DFT-PBE run on HfZrSeS3O2, nanosheet, -1% biaxial strain in its plane (remark: doubtful) finished: valence band maximum below the vacuum level = 5.1 eV
DFT-PBEsol run on tetragonal lithium indate [I41/amd, No. 141], at 20 GPa finished: volume = 9 A^3/atom
DFT-PBEsol run on orthorhombic Al4PAs3 [Amm2, No. 38] (remark: doubtful) finished: static k value = 11
MACE-MPA-0 (machine-learned potential) run on orthorhombic TiTaSi [Pnma, No. 62] finished: modulus of rigidity (Hill average) = 95.13 GPa, E_Hill = 241.8 GPa, Poisson's ratio from the Hill-averaged bulk and shear moduli = 0.271, v_L (polycrystal) = 5.859 km s⁻¹, v_t (polycrystal) = 3.284 km s⁻¹, Debye temperature (elastic) = 430.8 K
DFT-PBE run on Ba3SrNb2O9 [P-3m1] finished: a = 5.983 angstrom, unit-cell edge length c = 7.802 angstrom, theoretical density = 5.694 g/cc, average distance from each atom to its closest neighbor = 2.178 angstrom, distance from barium to the closest atom in its first coordination shell = 2.798 angstrom, maximum first-shell bond length around barium = 2.995 angstrom
RPBE run on rhombohedral Sc2BiAlO6 [R3, No. 146] finished: effective mass of electrons = 0.86 m₀
MACE-MPA-0+D3(BJ) (machine-learned potential) run on rhombohedral Ga4AsSb3 [R3m, No. 160] finished: volume = 27 A^3/atom
DFT (LDA) run on trigonal iridium disulphide [P-3m1, No. 164] finished: ΔE_f = -0.5 eV per atom; vs experiment: IrS2 (orthorhombic, Pnma): formation enthalpy -133.1 kJ/mol (298 K)
PBEsol+D3(BJ) run on InSb3Te6, sheet (remark: doubtful) finished: EA = 4.7 eV
DFT-PBE run on Fe2AsI [P-6m2] (remark: doubtful: it includes the strain energy of another functional's geometry) finished: ΔE_f = 0.2 eV per atom
DFT-PBE run on tetragonal Pb3STe2 [I4/mmm, No. 139], -2.4% uniaxial strain along [001] finished: computed band gap E_g = 0.3 eV
PET-MAD-S 1.6+D3(BJ) (machine-learned potential) run on YSc3Ga2N6 [Pmm2] finished: volume = 11 A^3/atom
PBE+U run on orthorhombic LiScVO4 [Imma, No. 74] finished: largest single-site spin moment (m_max) = 0.980 μ_B
DFT-PBEsol run on trigonal B2NP [P3m1, No. 156], +3% uniaxial strain along [0001] finished: strain averaged over the two transverse directions = -0.347 %
DFT-PBEsol run on ferroelectric LiNbO3 [R3c], -1% uniaxial strain along [11-20] finished: volume = 10 A^3/atom; vs experiment: unstrained LiNbO3 (R3c): volume 10.62 Å³/atom (293 K, diffraction)
DFT-PBE run on Ga [Fm-3m] finished: theoretical density = 6.149 g/cc, average distance from each atom to its closest neighbor = 2.986 angstrom, a = 4.223 angstrom, ⟨d⟩ from the Ga site to its 12 NNs = 2.986 angstrom; vs experiment: Ga (face-centred orthorhombic, Cmce): density 5.91 g/cm³ (293 K)
rSCAN run on hexagonal LaCdGa [P-6m2, No. 187] finished: D(E) averaged from about 0.2 eV below to about 0.2 eV above E_F = 0.765 states/eV per atom, average Fermi velocity = 4.018 10⁵ m/s
DFT-PBEsol run on chalcopyrite magnesium silicon arsenide finished: Debye temperature (elastic) = 319.5 K
PET-MAD-S 1.6 (machine-learned potential) run on GeSiC2 [P3m1] finished: ΔE_f = 0.0 eV per atom
DFT-PBE run on trigonal InAlSb2 [P3m1, No. 156] finished: computed band gap E_g = 0.4 eV
GW (G0W0@PBE) run on cubic carbon [Fd-3m, No. 227] finished: computed direct band gap = 7.373 eV; vs experiment: smallest direct gap 7.12 eV (diamond, onset of direct absorption, natural diamond, optical absorption)
PET-OMAD-S (machine-learned potential) run on chalcopyrite NaPN2 finished: volume = 11 A^3/atom; vs experiment: volume 10.78 Å³/atom (diffraction)
PBE+U run on orthorhombic SrCaCo4O8 [Imm2, No. 44] finished: largest single-site spin moment (m_max) = 2.850 μ_B
PET-OMat-S (machine-learned potential) run on orthorhombic zirconium(IV) oxide [Pca21, No. 29], -1.2% biaxial strain in the (100) plane finished: energy difference ΔE with respect to the unstrained lattice = 4.224 meV per atom, average in-plane normal stress (+ tensile, − compressive) = -4.811 GPa
GW (G0W0@PBE) run on rock-salt cadmium monosulfide finished: computed band gap E_g = 1.3 eV; vs experiment: CdS (phase not stated): band gap 2.4 eV (bulk crystal)
DFT-PBEsol run on monoclinic IrPt2NiSi4 [Pm, No. 6], -1.5% biaxial strain in the (001) plane finished: volume = 14 A^3/atom
PET-OMAD-S (machine-learned potential) run on monoclinic HfTi3O8 [Cm, No. 8] finished: volume = 12 A^3/atom
PET-OMat-S (machine-learned potential) run on hexagonal Ti3In2Ga3 [P-6m2, No. 187] (remark: without LO-TO splitting) finished: highest phonon wavenumber at q = 0 (without LO–TO splitting) = 259 cm-1
rev-vdW-DF2 run on trigonal W2SeTe3 [P3m1, No. 156] finished: volume = 24 A^3/atom
rVV10 run on Bi2Al2As3Br3, nanosheet (remark: doubtful) finished: EA = 4.4 eV
PET-OMat-S (machine-learned potential) run on KNi2Se2 [I4/mmm] finished: volume = 20 A^3/atom; vs experiment: volume 20.49 Å³/atom (300 K, diffraction)
DFT-r2SCAN run on In4Se3S, nanosheet finished: a = 3.998 angstrom, b-axis lattice constant = 6.919 angstrom, average distance from each atom to its closest neighbor = 2.606 angstrom, thickness between the outermost atoms = 5.372 angstrom